Computed values

Compound & Space group & System & experiment & Method & Remark & Highest optical phonon frequency at Γ [cm-1] \\
\hline
hexagonal CdTe & - & +3% shear strain between [11-20] and [1-100] & unstrained CdTe (F-43m): highest zone-centre phonon 141 cm⁻¹ (Raman scattering) & PET-OMat-S (machine-learned potential) & without LO-TO splitting & 135 \\
ordered K0.5Na0.5BaBr3 & R3, No. 146 & +0.75% biaxial strain in the (0001) plane & - & r2SCAN & without LO-TO splitting & 133 \\
Sn6SiO8 & F-43m, No. 216 & - & - & r2SCAN & without LO-TO splitting & 832 \\
Nb4Au3 & P6/mmm, No. 191 & - & - & MACE-MPA-0 (machine-learned potential) & without LO-TO splitting & 212 \\
KInAg2F4 & Pm & - & - & PET-MAD-S 1.6 (machine-learned potential) & without LO-TO splitting & 365 \\
K5CuSbAs & R3m & - & - & PET-MAD-S 1.6 (machine-learned potential) & without LO-TO splitting & 261 \\
Ti3Cu2Al3 & P3m1, No. 156 & - & - & EAM (force field) & without LO-TO splitting & 279 \\
TiGaSi & Cmcm & +1.6% uniaxial strain along [010] & - & r2SCAN & without LO-TO splitting & 405 \\
W2MoS6 & Cm, No. 8 & +2.4% biaxial strain in the (001) plane, other dimensions held & - & rVV10 & without LO-TO splitting & 419 \\
NaVCl6 & R-3, No. 148 & - & - & BEEF-vdW & without LO-TO splitting & 330 \\
In10PN & P2/m, No. 10 & - & - & PBEsol & doubtful: the cells may differ in a second way, such as a distortion that only some of them made, so their differences needn't come from the stated change; without LO-TO splitting & 342 \\
bridgmanite (MgSiO3) & - & - & MgSiO3 (R-3): highest zone-centre phonon 802 cm⁻¹ (powder, 293 K, Raman spectroscopy) & HSE06 & without LO-TO splitting & 874 \\